DFT results

DFT-PBEsol gives RbPtO6I in P312, #149 a mean atomic volume of 16.5 Å³/atom.
DFT-r2SCAN gives CuAgHgSiS4 in I-4 a mean atomic volume of 20.7 Å³/atom.
mBEEF predicts that BaMg2Au3 in P4/mmm, #123 has a mean atomic volume of 21.2 Å³/atom.
DFT (LDA) predicts that ScIn2N3 in Immm has a mean atomic volume of 12.0 Å³/atom.
PET-OMat-S (machine-learned potential) gives FePd6Zn5 in C2/m, #12 a mean atomic volume of 14.4 Å³/atom.
DFT-PBEsol predicts that CoNi5Zn6 in Cmmm, #65 (remark: doubtful: it relaxed to a cell whose proportions differ from the given one's by over 8%) has a mean atomic volume of 11.5 Å³/atom.
DFT-PBEsol predicts that Cd2SSe in I41/amd has a mean atomic volume of 21.0 Å³/atom.
DFT-HSE06 gives LaPo in Fm-3m, #225 a mean atomic volume of 36.1 Å³/atom.
DFT-r2SCAN predicts that TiW7O16 in P1, #1 has a mean atomic volume of 10.1 Å³/atom.
rVV10 predicts that Sn2PtSe6 in C2/m, #12 has a mean atomic volume of 25.1 Å³/atom.
DFT-r2SCAN gives Ti2Ta4Nb in P-1, #2 a mean atomic volume of 17.8 Å³/atom.
Measurements on CsAlCl4 (Pnma) find a volume of 32.35 Å³/atom (diffraction). PET-OMat-S (machine-learned potential) predicts that CsAlCl4 in Pnma, #62 has a mean atomic volume of 35.4 Å³/atom.
r2SCAN+D3(BJ)-ATM predicts that CaYRh2 in P4/mmm, #123 has a mean atomic volume of 19.6 Å³/atom.
PET-OMat-S (machine-learned potential) gives InGa7 in I4/mmm, #139 (remark: doubtful: it relaxed to a cell whose proportions differ from the given one's by over 8%) a mean atomic volume of 20.4 Å³/atom.
PET-MAD-S 1.6 (machine-learned potential) predicts that Mo4Rh5Zn in P4/mmm, #123 has a mean atomic volume of 14.3 Å³/atom.
DFT (LDA) predicts that Al3InGa2Te6 in Cm, #8 has a mean atomic volume of 25.0 Å³/atom.
DFT-PBEsol gives W2P3 in C2/m, #12 a mean atomic volume of 15.1 Å³/atom.
DFT-r2SCAN predicts that CaCdGe in P4/nmm has a mean atomic volume of 23.8 Å³/atom.
DFT-PBEsol gives Ta2Pd18In3Ga in I4/mmm, #139 a mean atomic volume of 15.2 Å³/atom.
DFT-PBEsol predicts that Sc4Pd4SnPb in P4/m, #83 has a mean atomic volume of 18.7 Å³/atom.
DFT-PBEsol gives MnFeAl in I4mm a mean atomic volume of 11.1 Å³/atom.
PET-OMat-S (machine-learned potential) predicts that CrRh5 in Cm has a mean atomic volume of 13.7 Å³/atom.
MACE-MPA-0 (machine-learned potential) predicts that Cd6Zn4Se2Te5S3 in Pm, #6 has a mean atomic volume of 29.3 Å³/atom.
Experiment gives Gd2O3 (Ia-3) a volume of 15.80 Å³/atom (293 K, diffraction). DFT-PBEsol gives hexagonal Gd2O3 in P-3m1, #164 a mean atomic volume of 13.9 Å³/atom.